With PET-MAD-S 1.6 (machine-learned potential), we obtain for rock-salt lithium chloride (remark: without LO-TO splitting) a highest zone-center phonon frequency of 189 cm⁻¹. As measured, LiCl (Fm-3m) has a highest zone-centre phonon of 201 cm⁻¹ (film, far-infrared transmission).
With MACE-MPA-0 (machine-learned potential), we obtain for ordered Hf0.5Ti0.5O2 (space group I-4m2) ((001)-plane biaxial strain: -2.4%, cell clamped out of plane) (remark: without LO-TO splitting) a highest zone-center phonon frequency of 689 cm⁻¹.